{"compound": "monoclinic BaSe12Sr3Zr4", "space_group": "Pm", "method": "DFT-r2SCAN", "lattice thermal conductivity along the most conductive direction at 300 K (BTE, r2SCAN) [W/(m K)]": 2.42}
{"compound": "monoclinic Al3O6Y", "space_group": "C2/c", "system": "(22-1)-oriented surface", "method": "DFT-r2SCAN", "surface energy per unit area [J/m2]": 1.29}
{"compound": "monoclinic AsIn3P2", "space_group": "Cc", "method": "DFT-HSE06", "calculated minimum direct band gap [eV]": 1.02, "density ρ [g/cm³]": 5.01, "E_compound − E_competing phases [meV/atom]": 4}
{"compound": "orthorhombic AlC2Ti4", "space_group": "Cmcm", "system": "(001)-oriented surface", "method": "DFT-r2SCAN", "work function Φ [eV]": 3.97}
{"compound": "Sr4Fe4O11", "space_group": "Cmmm", "system": "(221) surface", "method": "DFT-r2SCAN", "remark": "may be polar", "surface energy per unit area [J/m2]": 1.12}
{"compound": "Ga2V4O11", "space_group": "P-1", "method": "r²SCAN+U", "average volume per atom [Å³/atom]": 10.0}
{"compound": "Ag2SiS3", "space_group": "Cmc21", "method": "DFT-r2SCAN", "pressure derivative of the highest zone-centre vibrational frequency [cm⁻¹ per GPa]": 7.93, "mode Grüneisen parameter γ_i for the highest zone-centre optical mode": 0.76, "dω/dP of the highest Raman-active mode [cm⁻¹ per GPa]": 7.93, "lowest mode Grüneisen parameter among Γ-point phonons above 50 cm⁻¹": 0.38, "bulk modulus K under hydrostatic loading [GPa]": 54, "maximum zone-center phonon frequency without the nonanalytic correction [cm-1]": 569}
{"compound": "orthorhombic PbSSc3", "space_group": "Cmcm", "method": "linear response in r²SCAN", "EPC constant λ": 0.57}
{"compound": "rhombohedral CdGaSbTe", "space_group": "R3m", "method": "DFT-r2SCAN", "density ρ [g/cm³]": 5.62, "E_compound − E_competing phases [meV/atom]": 43, "atomisation energy per atom [eV atom⁻¹]": 2.53}
{"compound": "tetragonal CaCu2O4", "space_group": "I41/a", "method": "r²SCAN+U+rVV10", "bulk modulus B_0 [GPa]": 136}
{"compound": "tetragonal GdKS4", "space_group": "P4/nbm", "system": "temperature: 300", "method": "DFT-HSE06", "Γ_4ph/Γ_total of heat-carrying modes (300 K, BTE, HSE06) [%]": 8.7, "HSE06 BTE mean free path Λ_50 at 50% thermal conductivity accumulation at 300 K [nm]": 25.2}
{"compound": "monoclinic SSeSi", "space_group": "P21/c", "method": "r²SCAN+rVV10", "calculated minimum direct band gap [eV]": 3.09}
{"compound": "cubic Cl6NaRb2Tm", "space_group": "Fm-3m", "method": "the Bethe-Salpeter equation (on r²SCAN's bands)", "BSE-calculated electron–hole binding energy of the lowest-lying spin-singlet exciton [eV]": 1.877, "singlet–triplet exchange splitting of the lowest exciton [meV]": 221.9, "first bright exciton's oscillator strength in its most strongly absorbed polarisation [per nm³]": 4.0, "total oscillator strength f_tot of the first bright exciton [per nm³]": 4.00, "energy spacing from the lowest singlet exciton (S_1) to the first nondark one [meV]": 436, "splitting between the lowest singlet and the lowest bright exciton [meV]": 436}
{"compound": "In2Zr5N3", "space_group": "R-3m", "method": "DFT-r2SCAN", "E_f [eV atom⁻¹]": -1.36}
{"compound": "tetragonal AlGeLiTe4", "space_group": "I-4", "method": "r²SCAN+rVV10", "net spin moment [Bohr magnetons per atom]": 0.00}
{"compound": "cubic Gd2O7Ti2", "space_group": "Fd-3m", "method": "DFT-r2SCAN", "largest atom-resolved magnetic moment [Bohr magnetons]": 6.82, "saturation magnetization [T]": 0.00, "E(lowest non-FM order) − E(FM) [meV per magnetic atom]": -3, "measured": "ordered moment 6.7 μB (for Gd, give or take 0.1, the largest, on the ordered three quarters of sites, at 0.03 K, by neutron diffraction, on a powder)"}
{"compound": "monoclinic Mg2RuSi2", "space_group": "C2/m", "method": "anisotropic Eliashberg theory in r²SCAN", "anisotropic Eliashberg Tc with the r2SCAN functional (incl. SOC correction, if any) [K]": 0.3}
{"compound": "orthorhombic AlNZr3", "space_group": "Cmcm", "method": "DFT-r2SCAN", "density ρ [g/cm³]": 5.97, "E_compound − E_competing phases [meV/atom]": -44, "atomisation energy per atom [eV atom⁻¹]": 6.19, "DOS(E_F) [per eV per atom]": 0.51}
{"compound": "trigonal O9Sc4V2", "space_group": "P-3c1", "method": "Meep, on r²SCAN+U with the gap of HSE06", "extinction ratio of the wire-grid polariser at a wavelength of 193 nm [dB]": 7.9, "wire-grid transmittance T at λ = 193 nm [%]": 52}
{"compound": "HoBr2F", "space_group": "Cmcm", "method": "r²SCAN+rVV10", "E_f [eV atom⁻¹]": -2.89}
{"compound": "NaEr4Ge4", "space_group": "Pnma", "method": "DFT-r2SCAN", "average volume per atom [Å³/atom]": 22.4}
{"compound": "trigonal CdGe2I6", "space_group": "P-31m", "method": "HSE06+D3", "calculated bandgap [eV]": 2.47}
{"compound": "Heusler Cu2InTi", "space_group": "Fm-3m", "system": "gap: HSE06", "method": "r²SCAN, with independent particles", "film thickness required to reach an optical density of 3 at 193 nm [nm]": 47, "index of refraction of the film at 193 nm": 1.15, "k (film, λ = 193 nm)": 2.36}
{"compound": "rhombohedral InTe", "space_group": "R3m", "method": "an optimally tuned hybrid (PBE-based, with a spin-orbit correction)", "calculated optimally tuned hybrid-functional separation between the lowest direct gap and the fundamental gap [eV]": 0.14}
{"compound": "orthorhombic Ge6TiW2", "space_group": "C222", "method": "DFT-r2SCAN", "net spin moment [Bohr magnetons per atom]": 0.00}
{"compound": "tetragonal O2Si", "space_group": "I-42d", "method": "DFT-r2SCAN", "ε_∞ (r2SCAN)": 2.15, "measured": "O2Si (α-quartz, P3121): electronic permittivity 2.4"}
{"compound": "Fe3Co4Al", "space_group": "P4/mmm", "method": "DFT-r2SCAN", "density ρ [g/cm³]": 7.83, "E_compound − E_competing phases [meV/atom]": -3, "atomisation energy per atom [eV atom⁻¹]": 4.86, "DOS(E_F) [per eV per atom]": 0.18}
{"compound": "VAu4", "space_group": "I4/m", "method": "DFT-r2SCAN", "average volume per atom [Å³/atom]": 17.0}
{"compound": "monoclinic CuNiZr2", "space_group": "P21/m", "method": "DFT-r2SCAN", "net spin moment [Bohr magnetons per atom]": 0.00}
{"compound": "tetragonal BiO2Zr2", "space_group": "I4/mmm", "system": "(001)-oriented surface", "method": "DFT-r2SCAN", "work function Φ [eV]": 5.07}
{"compound": "W3Al", "space_group": "Pm-3n", "method": "DFT-r2SCAN", "density ρ [g/cm³]": 15.63, "E_compound − E_competing phases [meV/atom]": -13, "atomisation energy per atom [eV atom⁻¹]": 6.96, "DOS(E_F) [per eV per atom]": 0.39}
{"compound": "trigonal MgY2Zn3", "space_group": "P-3m1", "system": "(0001)-oriented surface", "method": "DFT-r2SCAN", "work function Φ [eV]": 3.36}